DFT results

At the r2SCAN+rVV10 level, Ra2PCl (space group R-3m) shows a volume of 38.1 Å3/atom.
According to r2SCAN+rVV10, monoclinic AuO (space group No. 12) has a volume of 14.9 Å3/atom.
At the DFT (r2SCAN) level, YO2 (space group P-1) shows a volume of 13.5 Å3/atom. In the lab, YO2 (P21/c) shows a volume of 17.16 Å³/atom (diffraction).
At the DFT (r2SCAN) level, Ca2MgMnSe4 (space group P2/m) shows a volume of 23.1 Å3/atom.
At the DFT (r2SCAN) level, hexagonal Ta2V3Rh (space group No. 194) shows a volume of 15.0 Å3/atom.
According to DFT (r2SCAN), FeCoSb6 (space group C2/m) has a volume of 23.7 Å3/atom.
At the r2SCAN+rVV10 level, tetragonal K5PPo (space group No. 123) shows a volume of 37.5 Å3/atom.
At the DFT (r2SCAN) level, tetragonal NaTlHgF6 (space group No. 102) shows a volume of 15.7 Å3/atom.